Q: What does r2SCAN give for Mg2SrF6 (space group P-31m)?
A: The E_form is -3.9 eV/atom.

Q: What does r2SCAN give for W3HfC4 (space group R3m)?
A: The E_form is -0.3 eV/atom.

Q: What does PBEsol give for Ti4N5 (space group Cmcm)?
A: The E_form is -1.6 eV/atom.

Q: What does r2SCAN give for Sn4Fe6Mo (space group I4/mmm)?
A: The E_form is 0.2 eV/atom.

Task: estimate the r²SCAN+D4 result for 1T-zirconium(IV) telluride (space group P-3m1).
Answer: E_form -1.1 eV/atom
In the lab, it shows a formation enthalpy of -294.1 kJ/mol (powder, 298.15 K, fluorine combustion calorimetry).

Q: What does r²SCAN+rVV10 give for CdCsAs (space group P6_3/mmc)?
A: The E_form is -0.5 eV/atom.

Q: What does r2SCAN give for Pd13Ir3Sb16 (space group P2/m)?
A: The E_form is -0.4 eV/atom.

Task: estimate the r2SCAN result for ZrHf2LuN5 (space group Cm).
Answer: E_form -1.9 eV/atom

Q: What does r2SCAN give for Fe6Au2Si (space group I4/mmm)?
A: The E_form is 0.0 eV/atom.

Q: What does r²SCAN+rVV10 give for Y(O2)(OH)·3H2O (space group P2_1/m)?
A: The E_form is -1.4 eV/atom.

Q: What does r2SCAN give for zinc silicon diarsenide (space group Pna2_1)?
A: The E_form is -0.3 eV/atom.
Measurements on ZnSiAs2 (I-42d) find a formation enthalpy of -92.9 kJ/mol.

Q: What does r²SCAN+rVV10 give for ZnPdHf6 (space group Pm-3)?
A: The E_form is -0.1 eV/atom.

Q: What does r2SCAN give for GaInAs2 (space group I-42d)?
A: The E_form is -0.4 eV/atom.

Task: estimate the r2SCAN result for Re6GaAs13 (space group R3m).
Answer: E_form -0.2 eV/atom

Q: What does r2SCAN give for Zr4Mn3Fe3Pd2 (space group P-6m2)?
A: The E_form is -0.3 eV/atom.

Task: estimate the HSEsol result for CsPb26Se26Br (space group R3m).
Answer: E_form -0.6 eV/atom